Computed values

| Compound | Symmetry | System | Theory | Remark | Result | measured |
|---|---|---|---|---|---|---|
| rock-salt CrN | No. 225 | - | r2SCAN | not the ground state | net spin moment 1.47 μB/atom | - |
| Ga3PAs2 | No. 8 | under uniaxial strain of -2.4% in the [001] direction | PBE | - | calculated lowest direct bandgap 0.642 eV | - |
| NaAs (sodium arsenide) | No. 123 | - | PBE | without LO-TO splitting | ω_max(Γ) 206 cm-1 | - |
| HfNbC2 (hafnium niobium carbide) | No. 123 | under biaxial strain of +3% in the (001) plane | PET-OMat-S (machine-learned potential) | - | lowest zone-center optical phonon frequency (negative if imaginary) 172.0 cm-1 | - |
| cubic BaSnO3 | - | - | AM05 | - | V/N 14.4 Å3/atom | volume = 13.87 Å³/atom (diffraction) |
| MoSe2 (molybdenum selenide) | - | nanosheet | PBE | without LO-TO splitting | ω_max(Γ) 343 cm-1 | - |
| GeSSe | - | nanosheet, cell parameters taken from SnSSe | HSE06@PBE | - | calculated E_gap 1.10 eV | - |
| Al8NAs4Sb3 | No. 156 | at p = 1.5 GPa | LDA | - | DOS near E_F (about ±0.4 eV) 0.086 states/eV per atom | - |
| PbMnI4 (lead manganese iodide) | No. 166 | - | PBE+D3(BJ) | - | net spin moment 0.83 μB/atom | - |
| ZnO | P42/mnm | - | WC | - | calculated lowest direct bandgap 0.708 eV | ZnO (adamantine, P63mc): band gap = 3.3 eV (300 K) |
| Fe2NiSn intermetallic | No. 40 | - | PET-OMat-S (machine-learned potential) | - | arithmetic mean of the Voigt and Reuss shear moduli 65.74 GPa; VRH-averaged elastic modulus E 165.6 GPa | - |
| GaVO2Se2 | No. 187 | - | PBE+D3(BJ) | - | density 5.746 g/cm^3; mean nearest-neighbour distance 2.377 angstrom; a 2.786 angstrom; c 13.36 angstrom; average of the 6 shortest interatomic distances from the Ga site 2.786 angstrom | - |
| MgCo2O3 (magnesium cobalt oxide) | No. 156 | - | rigid-ion Morse (force field) | not the ground state | V/N 12.1 Å3/atom | - |
| SiSn | P63mc | - | SCAN | doubtful: it includes the strain energy of another functional's geometry | ΔE_f 0.21 eV atom⁻¹ | - |
| Hf2ZrNbO8 | Pmm2 | - | PBE | - | density 8.276 g/cm^3; mean nearest-neighbour distance 2.067 angstrom; a 3.595 angstrom; cell length b 3.595 angstrom; c 10.39 angstrom; average of the 4 shortest interatomic distances from the Nb site 2.047 angstrom | - |
| SrMnS3 | P63mc | - | r2SCAN | doubtful | DOS near E_F (about ±0.2 eV) 0.071 states/eV per atom; near-E_F spin polarization -5.36 % | - |